Simulation summary

[PBEsol] Cu2ZnIn2Se5 (space group Cm), on the lattice of Cu2CdIn2Se5: shear modulus (Hill average) = 23.82 GPa, Young's modulus (Hill average) = 61.70 GPa, Poisson's ratio (Hill average) = 0.295, longitudinal speed of sound in a polycrystal = 3.875 km/s, transverse speed of sound in a polycrystal = 2.089 km/s, elastic Debye temperature = 237.9 K
[PBEsol] Ti4PbSiC2 (space group P-6m2): formation energy = -0.76 eV/atom
[PBEsol] rhombohedral Sn7Si4C3 (space group R3m, no. 160): formation energy = 0.49 eV/atom
[AM05] rhombohedral RbK4CuSb2 (space group R-3m, no. 166): volume = 36.5 Å³/atom
[PBEsol] Li2C2N2SeS (space group Pm): density = 1.692 g/cm³, mean distance to the nearest neighbour = 1.497 Å, lattice constant a = 5.983 Å, lattice constant b = 4.293 Å, lattice constant c = 7.357 Å, β of the conventional cell = 113.2 °
[LDA] TiSHCl (space group R3m), +1.6% biaxial strain in the (0001) plane, other dimensions held: hole mass (harmonic mean over directions) = 1.391 m_e, energy relative to the unstrained cell = 5.370 meV/atom, mean in-plane stress, positive in tension = 3.935 GPa
[r2SCAN] MgCu2SiSSe3 (space group Cm): volume = 21.0 Å³/atom
[HSE06] tetragonal MgLa2Cu3Al4 (space group P-4m2, no. 115), ε_biax = -3.6% in the (100) plane: density of states within about 0.2 eV of the Fermi level = 0.455 states/eV per atom
[PET-OMat-S (machine-learned potential)] Ge2N2O (space group Cmc21): volume = 14.2 Å³/atom [observed: volume = 13.68 Å³/atom (diffraction)]
[r2SCAN] cubic Rb3ScF6 (space group Fm-3m, no. 225): volume = 19.8 Å³/atom
[MACE-MPA-0 (machine-learned potential)] tetragonal BaPtCdGa2 (space group I-4m2, no. 119), uniaxially strained by -1.5% along [110]: energy relative to the unstrained cell = 0.765 meV/atom, uniaxial stress, positive in tension = -0.707 GPa
[WC] trigonal AgInTe2 (space group P3m1, no. 156): mean Fermi velocity = 2.882 10⁵ m/s
[r²SCAN+rVV10] monoclinic SnZrTiSe6 (space group Cm, no. 8): volume = 25.1 Å³/atom
[r2SCAN] orthorhombic Ca2AgAuAs2 (space group Amm2, no. 38): formation energy = -0.93 eV/atom
[SCAN] monoclinic TaNb3N4 (space group Cm, no. 8) (remark: doubtful: it includes the strain energy of another functional's geometry): energy relative to the Pmm2 order = -0.720 meV/atom
[r²SCAN+SOC] trigonal BaMoV2O8 (space group P-3m1, no. 164): largest spin moment on one atom = 1.374 μB, largest orbital moment on one atom, in size = 0.072 μB